{"compound": "RuWP₂", "space_group": "No. 31", "system": "+1.5% shear strain between [100] and [001]", "method": "PBEsol", "mean nearest-neighbour distance [Å]": 2.432, "minimum first-shell distance around W [Å]": 2.440, "maximum first-shell W–neighbour separation r_max [Å]": 2.476}
{"compound": "YPdZnAl", "space_group": "F-43m", "method": "PBE", "C44 [GPa]": 11.92, "VRH Poisson's ratio": 0.427, "longitudinal wave velocity of the polycrystalline aggregate [km/s]": 4.136, "polycrystalline shear wave velocity [km/s]": 1.472, "θD^el [K]": 189.0}
{"compound": "ScCo3P2", "space_group": "P6/mmm", "method": "PET-OMat-S (machine-learned potential)", "atomic volume [Å^3/atom]": 12.5}
{"compound": "Cd₅HgSe₅Te", "space_group": "No. 8", "method": "PBEsol", "volumetric mass density [g/cc]": 6.069, "mean nearest-neighbour distance [Å]": 2.651, "lattice parameter a [Å]": 14.46, "b-axis lattice constant [Å]": 4.368, "c-axis lattice parameter [Å]": 12.30, "β (conventional cell) [deg]": 115.2}
{"compound": "tritin tetranitride", "space_group": "No. 220", "method": "PBE", "lowest zone-center optical phonon frequency (negative if imaginary) [cm-1]": 76.22}
{"compound": "Ru₂SrAs₂", "space_group": "No. 139", "method": "PBEsol", "remark": "without LO-TO splitting", "highest-frequency Γ mode without LO–TO splitting [cm-1]": 281}
{"compound": "Pd₃Co₂Si₁₀", "space_group": "No. 139", "system": "-1.6% biaxial strain in the (001) plane", "method": "vdW-DF", "atomic volume [Å^3/atom]": 15.6}
{"compound": "zinc-blende InP", "space_group": "F-43m", "system": "+0.75% uniaxial strain along [110]", "method": "HSE06@PBE", "theoretical energy band gap [eV]": 1.20, "experiment": "unstrained InP (cubic (-43m), F-43m): band gap 1.35 eV"}
{"compound": "GaAl2N3", "space_group": "I-4m2", "method": "PBEsol", "theoretical minimum vertical band gap [eV]": 3.162, "experiment": "GaAl2N3 (alloy, P63mc): band gap 4.87 eV (film, optical transmittance and reflectance)"}
{"compound": "Ga₂InP₃", "space_group": "No. 20", "method": "HSE06@PBE", "theoretical minimum vertical band gap [eV]": 2.104}
{"compound": "Li₅Cl₄Br", "space_group": "No. 71", "system": "at 2.5 GPa", "method": "revPBE", "theoretical minimum vertical band gap [eV]": 6.175}
{"compound": "Sn3PO4F3", "space_group": "R3", "system": "+1% biaxial strain in the (0001) plane", "method": "revTPSS", "remark": "doubtful", "hole conductivity effective mass (directional harmonic mean) [m₀]": 4.641}
{"compound": "disilver sulfide", "space_group": "No. 63", "system": "-2.4% biaxial strain in the (100) plane", "method": "PBEsol", "E_strained − E_unstrained [meV/atom]": 2.136, "average in-plane normal stress (+ tensile, − compressive) [GPa]": -0.832}
{"compound": "zinc-blende SiGe", "space_group": "F-43m", "system": "at 2 GPa", "method": "LDA", "theoretical minimum vertical band gap [eV]": 1.954}
{"compound": "niccolite (nickel monoarsenide)", "method": "PBE", "heat of formation [eV atom⁻¹]": -0.28, "experiment": "formation enthalpy -72 kJ/mol (hexagonal, 298 K)"}
{"compound": "thallous triiodide", "space_group": "No. 139", "method": "vdW-DF", "atomic volume [Å^3/atom]": 45.8}
{"compound": "BiAlSr₂O₆", "space_group": "No. 225", "system": "at 6 GPa", "method": "HSE06@PBE", "theoretical minimum vertical band gap [eV]": 2.329}
{"compound": "Mo₄S₇Se", "space_group": "No. 156", "method": "optB88-vdW", "hole conductivity effective mass (directional harmonic mean) [m₀]": 0.963}
{"compound": "ZnCd₃S₄", "space_group": "No. 215", "method": "PET-OMat-S (machine-learned potential)", "atomic volume [Å^3/atom]": 24.5}
{"compound": "L10 CuNi", "space_group": "No. 123", "system": "+1.5% biaxial strain in the (100) plane", "method": "LDA", "lowest zone-center optical phonon frequency (negative if imaginary) [cm-1]": 190.1}
{"compound": "Al₄Ga₂As₃Sb₃", "space_group": "No. 8", "method": "PBEsol", "theoretical minimum vertical band gap [eV]": 0.332}
{"compound": "TiZrSiGe", "space_group": "No. 6", "system": "at 9 GPa", "method": "PBEsol", "density of states within about 0.2 eV of the Fermi energy [states/eV per atom]": 0.253}
{"compound": "elemental antimony", "space_group": "No. 221", "method": "rev-vdW-DF2", "remark": "doubtful", "density of states within about 0.2 eV of the Fermi energy [states/eV per atom]": 0.502}
{"compound": "CdSnSSe", "system": "free-standing 2D crystal, +1.6% biaxial strain in its plane", "method": "LDA", "lowest zone-center optical phonon frequency (negative if imaginary) [cm-1]": 62.51}
{"compound": "diindium pentatelluride", "space_group": "No. 87", "system": "+1.5% uniaxial strain along [001]", "method": "PBEsol", "average strain perpendicular to the loading direction [%]": -0.249}
{"compound": "VW₃Si₈", "space_group": "No. 10", "method": "PBEsol", "density of states within about 0.4 eV of the Fermi energy [states/eV per atom]": 0.245}
{"compound": "CrAlWN₃", "space_group": "No. 155", "method": "PBEsol", "atomic volume [Å^3/atom]": 8.9}
{"compound": "W₃Ta₃N₄", "space_group": "No. 99", "system": "+1% uniaxial strain along [110]", "method": "PBEsol", "atomic volume [Å^3/atom]": 11.6}
{"compound": "HfCdAs₂O₈", "space_group": "No. 119", "system": "-1.6% biaxial strain in the (001) plane", "method": "PBEsol", "E_strained − E_unstrained [meV/atom]": 5.598, "average in-plane normal stress (+ tensile, − compressive) [GPa]": -4.388}
{"compound": "AlSc₂N₃", "space_group": "No. 164", "system": "+0.8% uniaxial strain along [0001]", "method": "CHGNet 0.3.0+D3(BJ) (machine-learned potential)", "lowest zone-center optical phonon frequency (negative if imaginary) [cm-1]": 103.8}
{"compound": "AsAl₂BN₄", "space_group": "No. 6", "system": "+0.75% biaxial strain in the (001) plane", "method": "PBE", "atomic volume [Å^3/atom]": 9.9}
{"compound": "Cd₂RbCsF₆", "space_group": "No. 225", "system": "+2% uniaxial strain along [111], other dimensions held", "method": "HSE06@PBE", "theoretical minimum vertical band gap [eV]": 5.062}